LaCoIn6 (No. 123) / PBEsol / volume: 23.5 Å³ per atom
MgAu5Sn (No. 123) / BLYP / volume: 21.8 Å³ per atom
LuBrClI (P-1), on the lattice of LaBrClI / PBEsol / mean distance to the nearest neighbour: 2.914 Å / mean distance from the Lu site to its 9 nearest neighbours: 3.066 Å
HfNi2Ru4Zn (No. 38), -0.75% biaxial strain in the (001) plane / PBEsol / density of states within about 0.2 eV of the Fermi level: 0.918 states/eV per atom / energy relative to the unstrained cell: 1.631 meV/atom / mean in-plane stress, positive in tension: -2.629 GPa
C22H18N2O2S4 (No. 14) / r²SCAN+D3(BJ) / shortest distance from C to its first shell of neighbours: 1.083 Å / longest distance from C to its first shell of neighbours: 1.503 Å
UO2F2 (R-3m) / SevenNet-l3i5+D3(BJ) (machine-learned potential) / volume: 16.4 Å³ per atom; vs experiment: volume 16.03 Å³/atom (diffraction)
Sb4TeSe3Cl4 (No. 156), -2.4% biaxial strain in the (0001) plane / LDA / volume: 26.5 Å³ per atom
Ca2BiNbO6 (No. 12), -3% uniaxial strain along [010] / HSE06 / longest distance from Ca to its first shell of neighbours: 2.418 Å / mean transverse strain: 0.808 %
beta-Zn2V2O7 (C2/m), -3% biaxial strain in the (001) plane / HSE06 / electron effective mass: 1.26 electron masses
ZnLuAlSe4 (I-4), at 4 GPa / HSE06 / onset of strong absorption (10 per μm): 3.378 eV / reflectance at 589 nm: 27.02 % / refractive index at 589 nm: 3.165 / extinction coefficient at 589 nm: 0.000 / refractive index at 193 nm: 2.198 / extinction coefficient at 193 nm: 2.346
copper(II) metavanadate (CuV2O6) (No. 2) / HSE06 / longest distance from V to its first shell of neighbours: 1.974 Å
LaInH6 (No. 166) / r²SCAN+rVV10 / density of states within about 0.2 eV of the Fermi level: 0.088 states/eV per atom
MgIn2S4 (R-3m) / rev-vdW-DF2 / calculated band gap: 0.91 eV
SrZrSbAsO8 (No. 8) / HSE06 / calculated band gap: 4.76 eV
Mg2Hg3Zn2Te7 (R3m) / r2SCAN / volume: 33.0 Å³ per atom
CdHgSi2P4 (No. 82) / LDA / electron effective mass: 0.31 electron masses